Simulation summary

compound & symmetry & system & experiment & theory & remark & computed band-gap energy [eV] \\
\hline
N1 O2 Pb1 Ta1 & P4/mmm, #123 & - & - & GGA-PBEsol & - & 0.35 \\
Al3 As3 In1 Sb1 & P3m1, #156 & biaxial ε_∥ = +1%, (0001) plane & - & HSE06 hybrid DFT & - & 1.11 \\
Br2 La2 Sn1 & R-3m, #166 & biaxial ε_∥ = +2%, (0001) plane & - & r2SCAN+D3(BJ) & - & 0.56 \\
Ba2Si3O8 (dibarium trisilicate) & P21, #4 & biaxial ε_∥ = -0.75%, (001) plane & - & HSEsol+SOC & - & 6.20 \\
PdTe2 (palladium ditelluride) & Pa-3, #205 & - & PdTe2 (P-3m1): band gap 0 eV (a metal, no gap) & GGA-PBEsol & - & 0.00 \\
C10H4N4S4 & P21/c & at 6 GPa & C10H4N4S4 (P21/c) at ambient pressure: optical gap 2.61 eV (powder, diffuse reflectance) & PBEsol+D3(BJ) & - & 1.37 \\
C4H12Sb10S8 & P-1, #2 & at 2 GPa & - & HSE06+D3 & - & 1.25 \\
B1 Cu1 S1 Se1 & Cc, #9 & +1.6% equibiaxial strain in (100), other strain components zero & - & sX-LDA & - & 2.42 \\
As3 Mg2 Sb1 & Cmc21, #36 & - & - & DD-r2SCANH & - & 1.11 \\
Fe3Au8 & C2/m & - & - & GGA-PBEsol & - & 0.00 \\
In2 O1 Sr6 & Fm-3m, #225 & +1% strain along [111], no Poisson relaxation & - & HSE12s & - & 0.00 \\
Hg2 Mg2 Sr1 & I4/mmm, #139 & - & - & r2SCAN+D4 & - & 0.00 \\
O8 Sr2 Ti3 & C2/m, #12 & - & - & rMS-RPBEl & - & 3.18 \\
Au5 Zn3 & P4/mmm, #123 & +1.5% equibiaxial strain in (001), other strain components zero & - & r2SCAN meta-GGA & - & 0.00 \\
Ge2 Mg1 Sc2 & P4/mbm, #127 & - & - & LAK & - & 0.00 \\
Gd2S3-type yttrium sesquioxide & Pnma, #62 & - & Y2O3 (cubic, Ia-3): band gap 5.6 eV & HSE06@PBE & - & 4.51 \\
MgCdSSe & R3m & +1.5% uniaxial strain along [0001], other dimensions held & - & r2SCAN+D4 & - & 1.69 \\
Mo1 Nb2 O6 & P-31m, #162 & - & - & r2SCAN meta-GGA & - & 0.00 \\
o-hafnium(IV) oxide & Pca21, #29 & applied [010]–[001] shear of +2.25% & unstrained HfO2 (monoclinic, P21/c): band gap 5.31 eV (powder, 300 K, diffuse reflectance) & AK13 & - & 5.23 \\
Ag1 P2 U1 & I4/mmm, #139 & - & - & HISS & - & 0.00 \\
Cr2 Mo1 N4 V1 & P-6m2, #187 & ordering with P-6m2 symmetry, 18% of pairs unlike & - & AM05 & - & 0.00 \\
Tl2S5 & C2/m & - & Tl2S5 (phase not stated): band gap 1.5 eV & TPSSh & - & 0.83 \\
tetragonal perovskite potassium trifluoromanganate & I4/mcm, #140 & +3% strain along [001], no Poisson relaxation & - & PBEsol+DMFT & not the ground state & 5.87 \\
Br1 F6 Na1 & R-3m, #166 & - & - & AM05 & - & 3.18 \\